First-principles data

- Tl4MgTe7 (P-421m): r2SCAN+rVV10 heat of formation -0.28 eV per atom
- MnNiAs (P4/nmm): phonons alone in PBEsol, with the spins held in order, at 300 K (remark: relaxed again to a volume 8% smaller than its try's) electron MFP for e-ph scattering ℓ_e-ph(300 K) 3.2 nm, phonon contribution to the electrical resistivity at 300 K 52.21 μΩ-cm
- AlO(OH) (R3m): HSE06 calculated E_g^dir 8.00 eV
- YBO3 (C2/c), temperature: 300: Boltzmann equation in PET-MAD, on a structure that the potential relaxed and DFT didn't proportion of lattice thermal conductivity due to interband phonon tunnelling at 300 K (Boltzmann transport, machine-learned interatomic potential) 6.72 %, MLIP-BTE ratio of four-phonon to total scattering for heat-conducting modes at T = 300 K 3.5 %, Λ_50 at 300 K (phonon BTE, MLIP) 51.1 nm, phonon thermal conductivity along a at 300 K from the BTE with MLIP force constants 5.80 W/mK, phononic thermal conductivity κ_ph parallel to the crystallographic b axis at 300 K from the BTE with a machine learning potential (MLP) 6.08 W/mK, c-axis κ_lat at 300 K from Boltzmann transport with a machine-learned force field 6.99 W/mK
- Mg3NbN3F (Pmmm): r²SCAN atomic volume 10.3 Å3/atom
- Li2HgSiO4 (I-42m): HSE06 density of states effective mass for electrons m_de with the HSE06 hybrid functional 0.38 m0, electron Fermi-surface complexity factor calculated with the HSE06 hybrid functional 1, HSE06 conduction-band effective mass in the light-mass direction 0.35 m0, HSE06 electron effective mass along the heaviest direction 0.48 m0, assured electron complexity factor (HSE06) 1, assured electron density-of-states effective mass (HSE06) 0.38 m0
- LaNdZr2O7 (Imma): HSE06 (remark: 4f levels left out) calculated E_gap 5.33 eV
- TlYS4 (I4/mcm): HSE06 calculated E_g^dir 2.84 eV
- ordered Ga0.5Al0.5N (R3m): TASK excess of the minimum direct energy gap over E_g (DFT, TASK functional) 0.00 eV
- LiAgSn2Si3As6 (I222), temperature: 300, bands: hse06, carriers: holes, doping: 19: phonons at Γ and the response to a field (r2SCAN+rVV10) relative permittivity ε_r (static, AMSET input) 15.9, effective energy of the polar optical phonons 22 meV
- Na2ZnTiO4 (C2), no spin: r2SCAN+U mass density 4.35 g/cc
- Hf2Ta2O9 (P2/m), temperature: 300, grain: 20: HSE06 BTE-calculated κ_latt in the direction of easiest heat flow at 300 K (DFT-HSE06) 15.47 W/mK, average isotopically pure lattice thermal conductivity at 300 K (BTE, HSE06) 11.23 W/mK, four-phonon scattering fraction for heat-carrying phonons at 300 K (BTE, HSE06) 8.0 %, phonon mean free path at 50% cumulative lattice thermal conductivity at 300 K (BTE, HSE06) 21.7 nm, κ_lat (a axis, 300 K, HSE06 BTE) 15.47 W/mK, BTE-calculated LTC along the b axis at 300 K using HSE06 12.79 W/mK
- CdIr2Te4 (Fd-3m): r²SCAN shear elastic modulus 34 GPa, modulus of elasticity in tension 90 GPa
- MoO3-II (P21/m): r2SCAN+rVV10 atomic volume 12.3 Å3/atom [measured: MoO3 (Pnma): volume = 12.69 Å³/atom (diffraction)]
- La8GeSb5 (I-4): r2SCAN+rVV10 mass density 6.67 g/cc, energy above the convex hull of competing phases 9 meV atom⁻¹, energy of cohesion 4.98 eV per atom, DOS at E_F 1.09 per eV per atom
- HfSeS (P21/m): r2SCAN+rVV10 shear elastic modulus 25 GPa, modulus of elasticity in tension 61 GPa
- ordered In0.75Ga0.25S (Pm): r2SCAN+rVV10 magnetic moment per atom 0.00 μ_B/atom
- CsInTe2 (I-42d), temperature: 300, bands: hse06, carriers: electrons, doping: 19: strained cells' stresses (r2SCAN+rVV10) longitudinal elastic modulus (AMSET input) 29 GPa
- Sn3Sb2Te2 (R-3m): r²SCAN magnetic moment per atom 0.00 μ_B/atom
- RbSc2NbO6 (C2/m): PBE0 calculated E_g^dir 6.13 eV, mass density 3.48 g/cc
- (SF3)(BF4) (I-42m): HSE06+D3 atomic volume 21.1 Å3/atom [measured: (SF3)(BF4) (Pnma): volume = 13.77 Å³/atom (diffraction)]
- Ti3V2O9 (C2/c): r2SCAN+U degree of cancellation of the positive thermal expansivity contribution by negative-γ phonon modes at T = 300 K (Hubbard-corrected r2SCAN) 1 %, average linear thermal expansion coefficient at 300 K from r2SCAN+U in the full quasi-harmonic approximation 6.9 ppm/K
- CuBe4O4F (R-3m): r2SCAN+U, from the elastic constants longitudinal sound velocity v_l (polycrystalline average) 9.30 km/s, polycrystalline transverse sound velocity 5.30 km/s, Debye temperature θ_D calculated from elastic constants 866 K
- Zr8Re (C2/m): r²SCAN shear elastic modulus 41 GPa, modulus of elasticity in tension 107 GPa